Calculated properties

Compound; Symmetry; System; experimental value; Theory; Remark; Work function [eV]
Mo₅Ta; P3̄m1, trigonal; (101̄0) facet, 7.7 Å thick; -; r2SCAN+D3(BJ)-ATM+SOC; -; 4.17
VNbCSn; P-6m2; (11-20) surface, 4.7 Å film; -; PBEsol; -; 3.94
Ir2Co4Pt; Imm2; (100) surface, 3.9 Å film; -; LDA; -; 4.76
Sn₄PSe₃; I4/mmm, tetragonal; (100) facet, 14.5 Å thick; -; HSE06; -; 4.34
ZnCu₂Au; -; (100) surface slab, around 8 angstroms thick, outermost gold swapped out for mercury; -; vdW-DF-cx; -; 3.82
RhBa₂; P3̄m1, trigonal; (101̄0) facet, 15.4 Å thick; -; mBEEF; -; 1.91
ZnCoRhTa; F4̄3m, cubic; (110) facet, 8.5 Å thick; -; PBEsol; -; 4.68
ZrSc₃; P6̄m2, hexagonal; (112̄0) facet, 4.9 Å thick; -; HSE06; -; 3.16
Nb5Ru3; P4/mmm; (110) surface, 11.2 Å film; -; MS-B86bl; -; 4.11
FeSi2; P4/mmm; (110) surface, 11.4 Å film; FeSi2 (Cmce): work function = 4.7 eV (film, ultraviolet photoelectron spectroscopy); LDA; -; 5.10
Ga₃IrMg₃Ge₂; P6̄2m, hexagonal; (101̄0) facet, 5.9 Å thick; -; MGGAC; doubtful; 4.40
VPd; Pnma; (100) surface, 4.6 Å film; -; HSE06; -; 4.52
La₅As₄Bi; I4/mmm, tetragonal; (110) facet, 9.3 Å thick; -; rev-vdW-DF2; -; 3.69
AgPt₂B; R3m, rhombohedral; (112̄0) facet, 9.1 Å thick; -; HISS; -; 4.77
silver(I) fluoride; P6₃/mmc, hexagonal; (101̄0) facet, 7.9 Å thick; -; LDA; -; 5.78
Co₃Ir₄Ru; P4/mmm, tetragonal; (110) facet, 7.5 Å thick; -; PBEsol; -; 5.31
In₃Cu; P2₁/m, monoclinic; (010) facet, 3.9 Å thick; -; HSE06; -; 4.13
Rh₃Sc; Pm3̄m, cubic; (111) facet, 9.0 Å thick; -; PBEsol; -; 4.42
NbTiSi₄; C2/m, monoclinic; (110) facet, 10.2 Å thick; -; HSEsol; -; 3.63
Sc₆Ge₂PTe₃; C2/m, monoclinic; (010) facet, 5.9 Å thick; -; PBEsol; -; 3.99
Zr₂NaAsTe₂; R3̄m, rhombohedral; (112̄0) facet, 7.9 Å thick; -; rMS-RPBEl; -; 3.94
AlCu₂PtSc₄; R3̄m, rhombohedral; (112̄0) facet, 11.5 Å thick; -; HISS; -; 3.70
Mn3Ga2Al; Cmmm; (100) surface, 7.6 Å film; -; GAM; -; 4.25
dimanganese arsenide; -; (110) surface slab, around 8 angstroms thick, outermost manganese swapped out for copper; -; r2SCAN; doubtful; 4.11
Ni₄MgP₂; R3̄m, rhombohedral; (112̄0) facet, 9.4 Å thick; -; PBEsol; -; 4.70
cobalt aluminide; P3m1, trigonal; (112̄0) facet, 8.0 Å thick; -; r2SCAN+rVV10; -; 4.24
AgPdYMg; F4̄3m, cubic; (110) facet, 12.0 Å thick; -; HSE06; -; 3.30
ordered LaGa₀.₅Al₂.₅; Amm2, orthorhombic; (010) facet, 13.2 Å thick; -; r2SCAN; -; 3.43
AgPdCaSi₂; I4̄m2, tetragonal; (100) facet, 6.3 Å thick; -; rMS-RPBEl; -; 3.96
TaHf₂S₃Te₃; Cm, monoclinic; two-dimensional crystal, layer count 2; -; rMS-RPBEl; doubtful; 4.54
Ra₂TeF₂; I4/mmm, tetragonal; (100) facet, 6.6 Å thick; -; HLE16; -; 3.15
Ge₂SnTe₄; C2/m, monoclinic; (110) facet, 11.6 Å thick; -; r2SCAN; -; 4.86